Calculated properties

Compound; Symmetry; Case; Method; V/N [Å3/atom]; measured
ZnMn2S4; Fd-3m; -; PBE; 17; -
ordered LiTa0.5Nb0.5O3; R-3; uniaxial [1-100] strain of +1.6%; PBE; 11; -
Au2PTe3I2; Pm; under biaxial strain of +2% in the (001) plane; PBE; 31; -
PbAu2Se4; I4_1/a; -; MACE-MPA-0 (machine-learned potential); 27; -
PbZnTe2; R3m; -; PBE; 38; -
HfMn2P; I4_1/amd; -; PBE; 13; -
MoN; P63/mmc; +0.8% biaxial strain in the (0001) plane; PBE; 10; unstrained MoN (P63mc): volume 10.01 Å³/atom (diffraction)
CoNi3; I4/mmm; uniaxial [001] strain of +1%; EAM (force field); 11; -